DFT results

With DFT (PBE), we obtain for PtReS2Se2 [P3m1] a theoretical band gap of 0.00 eV.
Calculations on P2PbSi [R3m] with HSE06@PBE yield a theoretical band gap of 0.68 eV.
Calculations on GePdPt [Amm2] (shear strain of +3.6% between the [010] and [001] directions) with DFT (PBEsol) yield a theoretical band gap of 0.00 eV.
With DFT (LDA), we obtain for CdCoS2Sb2 [Pm] a theoretical band gap of 0.00 eV.
With optB88-vdW, we obtain for Mo3NbS3Se2Te3 [Pm] (uniaxial strain ∥ [100]: +2.25%) a theoretical band gap of 0.00 eV.
With HSE06@PBE, we obtain for CdO2Sn [P4mm] (pressurized to 4 GPa) a theoretical band gap of 1.35 eV.
With DFT (PBE), we obtain for monoclinic zirconia [P21/c] a theoretical band gap of 3.70 eV. In the lab, ZrO2 (P21/c) shows a band gap of 5.83 eV (monoclinic, direct).
With DFT (PBEsol), we obtain for Ir3NiSi4 [R3] a theoretical band gap of 0.00 eV.
Calculations on AlGa5N6 [R3] (uniaxial strain ∥ [0001]: +1%) with DFT (r2SCAN) yield a theoretical band gap of 2.62 eV.
With PW91, we obtain for lithium zirconium nitride (Li2ZrN2) [P-3m1] (uniaxial strain ∥ [11-20]: -1.5%) a theoretical band gap of 1.68 eV.
With hybrid DFT (HSE06), we obtain for InGaSTe [Fmmm] a theoretical band gap of 0.48 eV.
With DFT (r2SCAN), we obtain for NbRu2Si2Zr [Pm] (+2% biaxial strain parallel to (010), zero out-of-plane strain) a theoretical band gap of 0.00 eV.
With HSEsol, we obtain for an atomically thin sheet of tin dioxide (SnO2) a theoretical band gap of 4.47 eV.
With DFT (PBE), we obtain for Cd2MgSe4Zn [I-4] a theoretical band gap of 1.12 eV.
With PBE+D3(BJ), we obtain for Cu2SnTe3 [Cc] a theoretical band gap of 0.00 eV.
Calculations on B1 barium selenide with PBE0 yield a theoretical band gap of 3.51 eV. When it is measured, the band gap is 3.58 eV.